First-principles data

compound, symmetry, case, observed, method, remark, result
As3N5, #44, "(100) biaxial strain, ε = -2.4%", -, PBE0@PBE, -, theoretical band gap E_g 3.24 eV
Pb2Ba3O7, #139, -, -, DFT-r2SCAN, doubtful, harmonic mean of the directional hole effective masses 2.202 m_e
SrSb2O6, #162, in the unit cell of CaSb2O6, "unstrained SrSb2O6 (P-31m): band gap = 5.0 eV (powder, optical)", HSE06@PBE, -, theoretical band gap E_g 4.90 eV
CoMn, #166, -, -, DFT-PBE, -, DOS within ~0.4 eV of E_F 1.628 states/eV per atom; spin polarization around the Fermi energy 4.53 %; max. atomic spin moment m_s 0.551 μ_B
NaCl-type MgTe, -, relaxed from P3221, "MgTe (wurtzite, P63mc): formation enthalpy = -209.2 kJ/mol (298 K)", PET-OMat-S (machine-learned potential), -, ΔH_f -0.82 eV per atom
CsCl-type RuSc, -, "(001) biaxial strain, ε = -0.75%", "unstrained RuSc (B2, Pm-3m): density = 7.4 g/cm³", DFT-PBE, -, theoretical density 7.376 g cm⁻³; average distance from each atom to its closest neighbor 2.774 angstrom; minimum first-shell coordination distance d_min of Ru 2.774 angstrom; distance from Ru to its farthest first-shell neighbor 2.774 angstrom; strain along the (001) plane normal 0.593 %
ordered CuCl0.75Br0.25, #156, -, -, GFN1-xTB (tight binding), -, harmonic mean of the directional hole effective masses 3.293 m_e; G_Hill 12.16 GPa; Young's modulus (Voigt–Reuss–Hill average) 34.07 GPa; C11 73.35 GPa; C12 49.27 GPa
vacancy-ordered double perovskite HfCs2I6, -, -, -, DFT-HSE06, -, theoretical band gap E_g 3.01 eV
NbMoN2, Pmm2, -, -, PET-OMat-S (machine-learned potential), -, bulk modulus K 341 GPa
ordered W0.5Mo0.5Se2, #51, "(001) biaxial strain, ε = -0.5%", -, PBE+D3(BJ), -, distance from Mo to its farthest first-shell neighbor 2.533 angstrom; strain along the (001) plane normal 0.135 %
GaIn2AsSb2, #156, -, -, DFT-PBEsol, -, cell volume per atom 30.5 Å^3/atom
TiO2, #154, -, "TiO2 (phase not stated): density = 4.24 g/cm³ (ceramic, true density)", DFT-PBEsol, -, theoretical density 2.243 g cm⁻³; average distance from each atom to its closest neighbor 1.808 angstrom; unit cell dimension a 5.713 angstrom; lattice constant c 6.274 angstrom; mean distance d_avg of the 4 nearest atoms from the Ti site 1.808 angstrom
ordered In0.2Ga0.2Al0.6P, #44, "(010) in-plane biaxial strain of +2.4%, no out-of-plane cell relaxation", -, PET-OMat-S (machine-learned potential), -, E_strain 13.82 meV atom⁻¹; ⟨σ_∥⟩ (tension positive) 4.001 GPa
TiSiN2O, #9, uniaxially strained by -0.5% along [001], -, DFT-r2SCAN, -, theoretical band gap E_g 2.85 eV
Ni2Co4MoTa, #38, -, -, DFT (LDA), -, cell volume per atom 11.1 Å^3/atom
Ni3PdFe2Mn2, #47, uniaxially strained by +1.5% along [010], -, DFT-PBEsol, -, DOS within ~0.2 eV of E_F 1.082 states/eV per atom; spin polarization around the Fermi energy -48.30 %; max. atomic spin moment m_s 3.227 μ_B